| crystal | space group | theory | cell volume per atom [Å3/atom] | experiment |
|---|---|---|---|---|
| HfSi (hafnium silicide) | P6_3/mmc | PBE | 20.2 | HfSi (Pnma): volume = 16.97 Å³/atom (diffraction) |